{"compound": "full-Heusler Li2CaSn", "method": "DFT (PBE)", "volume [Å³/atom]": 20.9}
{"compound": "Hf1 Li2 S1 Se2", "space_group": "Immm", "method": "HSE06 hybrid DFT", "volume [Å³/atom]": 19.5}
{"compound": "Bi5 La3 Ti1", "space_group": "P63/mcm", "lab value": "volume = 29.26 Å³/atom (293 K, diffraction)", "method": "r²SCAN+rVV10", "volume [Å³/atom]": 29.5}
{"compound": "Cr1 Mg2 O4", "space_group": "Fd-3m", "method": "r²SCAN+U", "volume [Å³/atom]": 10.2}